Computed values

We ran DFT (LDA) on HfZr2N3 (space group P-3m1) (remark: doubtful: it includes the strain energy of another functional's geometry) and found that its ΔHf is -2.20 eV atom⁻¹.
We ran DFT (LDA) on ordered Hf0.2Zr0.8 (space group P-6m2) (remark: doubtful: it includes the strain energy of another functional's geometry) and found that its ΔHf is 0.04 eV atom⁻¹.
We ran PBE+D3 on SrLiSn (space group P63/mmc) (remark: doubtful: it includes the strain energy of another functional's geometry) and found that its ΔHf is -0.60 eV atom⁻¹.
We ran DFT (PBEsol) on ordered Ge0.5Si0.5O2 (space group P-421m) and found that its ΔHf is -2.27 eV atom⁻¹.
When Ni5Y (space group P6/mmm) is calculated with PET-OMat-S (machine-learned potential), the ΔHf is -0.33 eV atom⁻¹. In experiments on it, the formation enthalpy is -204.6 kJ/mol (298 K, experimental value quoted from Pasturel et al.).
When TaTiSi4 (space group P21/m) is calculated with DFT (PBEsol), the ΔHf is -0.52 eV atom⁻¹.
When Au2As2P (space group C2/m) is calculated with PET-OMat-S (machine-learned potential), the ΔHf is -0.01 eV atom⁻¹.
When ordered SnS1.5Se0.5 (space group Pm) is calculated with DFT (LDA) (remark: doubtful: it includes the strain energy of another functional's geometry), the ΔHf is -0.44 eV atom⁻¹.
We ran DFT (PBE) on NbTaBr5Cl3 (space group P1) (remark: doubtful: it includes the strain energy of another functional's geometry) and found that its ΔHf is -1.16 eV atom⁻¹.
When Al5InP2As3Sb (space group Cm) is calculated with DFT (PBEsol), the ΔHf is -0.35 eV atom⁻¹.
When Ba4Zr2SnPbO12 (space group I4/mmm) is calculated with DFT (PBE) (remark: doubtful: it includes the strain energy of another functional's geometry), the ΔHf is -2.56 eV atom⁻¹.
When 2H-SiC is calculated with r2SCAN+D4 (remark: doubtful: it includes the strain energy of another functional's geometry), the ΔHf is -0.38 eV atom⁻¹. Experimentally, SiC (phase not stated) has a formation enthalpy of -65.3 kJ/mol (298 K, marked uncertain).